Within PBEsol, tetragonal AgF$_{2}$LiPb$_{2}$Te$_{2}$ (P-4m2, no. 115) is found to have an elastic stiffness constant C$_{33}$ of 60.52 GPa, an elastic stiffness constant C$_{44}$ of 23.25 GPa, a Hill-averaged Poisson ratio of 0.331, an isotropic aggregate V$_{P}$ of 3.194 km s⁻¹, a v$_{t}$ (polycrystal) of 1.604 km s⁻¹ and a Debye temperature derived from elastic moduli of 192.4 K.
Within HSE06, tetragonal Fe$_{3}$Mn$_{2}$Ni$_{3}$Pt$_{2}$ (P4/mmm, no. 123) (remark: not the ground state; doubtful: it includes the strain energy of another functional's geometry) is found to have a ΔE$_{f}$ of -0.31 eV per atom.
bcc Ar was studied in HSE06+D3, where its computed lowest direct band-gap energy E$_{dir}$ equals 10.16 eV. As measured, Ar (fcc, Fm-3m) has a band gap of 14.2 eV.
Within LDA, orthorhombic perovskite GeMgO$_{3}$ (remark: doubtful: it includes the strain energy of another functional's geometry) is found to have a ΔE$_{f}$ of -2.42 eV per atom. Measurements on GeMgO3 (phase not stated) find a formation enthalpy of -1208.3 kJ/mol (298 K).
Within MACE-MPA-0 (machine-learned potential), hexagonal Pd$_{3}$V (P6$_{3}$/mmc, no. 194) is found to have a bulk modulus B$_{0}$ of 158 GPa. Measurements on Pd3V (I4/mmm) find a bulk modulus of 180.3 GPa (ultrasonic sound velocities at 10 MHz).
Within PET-OMat-S (machine-learned potential), tetragonal Ag$_{2}$IrNi (I4/mmm, no. 139) is found to have a bulk modulus B$_{0}$ of 153 GPa.
rhombohedral FeLa$_{2}$MnO$_{6}$ (R-3, no. 148) was studied in LDA, where its total magnetic moment per atom equals 0.01 Bohr magnetons per atom.
Al1 Ga1 In2 N4 (Amm2) was studied in revTPSS, where its cell volume per atom equals 13.3 A^3/atom.